[r2SCAN, with HSE06's ε∞] Na2MnSiO4 in Pc: static εr = 5.7
[HSE06+D3] Hg1 S2 Zn1 in #160: static εr = 11.4
[r2SCAN, with HSE06's ε∞] Gd2 O5 Zr1 in #63: static εr = 12.9
[r2SCAN+rVV10] Mg2TeSe in R3m: static εr = 7.1
[HSEsol] Cd1 Ge2 Mg1 P4 in #82: static εr = 11.0
[r2SCANh] O8 Si1 Zr3 in #121: static εr = 20.5
[r2SCAN0] F5 Ga1 Mg1 in #1: static εr = 7.1
[r2SCAN+U, with HSE06's ε∞] Fe1 Mn1 O6 Y2 in #14: static εr = 20.9
[GGA-PBEsol] zircon-type HfSiO4: static εr = 12.0 [experiment: static permittivity 9.71 (powder, LCR meter at 1 MHz)]
[r²SCAN] P3 Sb1 Sn2 Zn2 in #5: static εr = 14.6
[r²SCAN] In3 S6 Sc1 in #141: static εr = 13.2
[HSEsol] Cd4 S3 Se1 in #31: static εr = 8.6
[r²SCAN] Bi1 O4 Sc1 in #109: static εr = 17.8
[r2SCAN+U, with HSE06's ε∞] Ca2 Mo1 O6 Ta1 in #14: static εr = 19.3
[HSEsol] Zn2GeS4 in I-4: static εr = 8.3
[r2SCAN+U, with HSE06's ε∞] Fe4 O9 Ti2 in #9: static εr = 24.7
[r2SCAN, with HSE06's ε∞] Mg3 Mn1 S4 in #215: static εr = 6.5
[r²SCAN] O5 Sc2 Ti1 in #62: static εr = 25.2
[r2SCANh] Al4 Cd1 P4 Se1 in #8: static εr = 9.5
[r²SCAN] Rb2Cd(CO3)2 in R-3m: static εr = 7.3
[r2SCANh] K1 Nd1 O2 in #166: static εr = 15.4
[r²SCAN] CaZn7O8 in P3m1: static εr = 9.0
[r2SCAN+rVV10] In1 S3 Sc1 in #36: static εr = 12.2
[r2SCANh] Ga2 Mg1 O4 in #14: static εr = 9.2 [experiment: Ga2 Mg1 O4 (spinel, Fd-3m): static permittivity 9.3 (maximum value among ceramics)]